Calculated properties

Nb3Mo2 [Fmmm, no. 69]; HSEsol; calculated E_gap 0.0 eV
YPd4Ag [F-43m, no. 216]; GAM; calculated E_gap 0.0 eV
LiHfPtAl [F-43m, no. 216], in the LiHfPtIn lattice; B1WC; calculated E_gap 1.8 eV
YCdGa [P63mc], at 4 GPa; HSE06; calculated E_gap 0.0 eV
Sr3Se2Te [P-3m1, no. 164], in the Ba3Se2Te lattice; HSE06; calculated E_gap 2.7 eV
KNaTl2I4 [P2/m, no. 10], ε_[100] = -1.5%, uniaxial; revM11; calculated E_gap 7.7 eV
MoSSe [Cm, no. 8]; rVV10; calculated E_gap 0.8 eV [measured: MoSSe (Janus 1H monolayer, P3m1): optical gap = 1.75 eV (monolayer, 77 K, photoluminescence)]
InBiTa2O8 [P-1, no. 2]; rVV10; calculated E_gap 3.2 eV
In3Al3NP5 [P3m1, no. 156], P = 4.5 GPa; HISS; calculated E_gap 0.7 eV
Cs2KYNb2O8 [P3m1, no. 156]; r²SCAN; calculated E_gap 4.9 eV
WRu4Al3 [I4/mmm], -2.25% uniaxial strain along [100], other dimensions held; rev-vdW-DF2; calculated E_gap 0.0 eV
strontium zinc oxysulfide [P6_3mc, no. 186], in the BaZnOS lattice; DSH; calculated E_gap 4.1 eV